Simulation summary

In the lab, SrGa2O4 (P21/c) shows a static permittivity of 9.2 (ceramic, microwave frequency, sintered at 1275 C). When SrGa2O4 (space group P21/c) is calculated with r2SCAN+rVV10, the total (electronic + ionic) dielectric constant is 10.

In the lab, SmAlO3 (Pnma) shows a static permittivity of 20 (perovskite, ceramic, at microwave frequency). When samarium monoaluminate (space group Pnma) is calculated with PBE0, the total (electronic + ionic) dielectric constant is 19.

Measurements on KNO3 (Pnma) find a static permittivity of 5 (293 K). We ran BLYP on α-nitrate of potash and found that its total (electronic + ionic) dielectric constant is 5.

As measured, Mg2Ge (Fm-3m) has a static permittivity of 21.7. We ran r2SCAN+rVV10 on cubic dimagnesium germanide and found that its total (electronic + ionic) dielectric constant is 19.

Experiment gives Se (P3221) a static permittivity of 8.5 (trigonal). When trigonal elemental selenium is calculated with revPBE+D3, the total (electronic + ionic) dielectric constant is 33.

In experiments on CdTe (F-43m), the static permittivity is 10.2 (zincblende, 300 K). When zinc-blende CdTe (space group F-43m) is calculated with revPBE, the total (electronic + ionic) dielectric constant is 13.

Experimentally, GeS (Pnma) has a static permittivity of 25.1 (along c). When orthorhombic GeS (space group Pnma) is calculated with DFT-r2SCAN, the total (electronic + ionic) dielectric constant is 15.

As measured, NaCl (Fm-3m) has a static permittivity of 6.12 (293 K). When rock-salt NaCl (space group Fm-3m) is calculated with r2SCANh, the total (electronic + ionic) dielectric constant is 6.

Measurements on CdSe (P63mc) find a static permittivity of 10.6 (hexagonal, 298 K). We ran r2SCAN+D4 on cadmoselite (cadmium(II) selenide) and found that its total (electronic + ionic) dielectric constant is 10.

When LiMgVO4 (Cmcm) is measured, the static permittivity is 9.1 (microwave dielectric measurement). When LiMgVO4 (space group Cmcm) is calculated with DFT-HSE06, the total (electronic + ionic) dielectric constant is 9.

When spinel cadmium dichromium tetraoxide (space group Fd-3m) is calculated with DFT (LDA), the total (electronic + ionic) dielectric constant is 12.

In the lab, MgTa2O6 (P42/mnm) shows a static permittivity of 30.3 (ceramic, at microwave frequency). We ran r2SCANh on trirutile magnesium ditantalate and found that its total (electronic + ionic) dielectric constant is 30.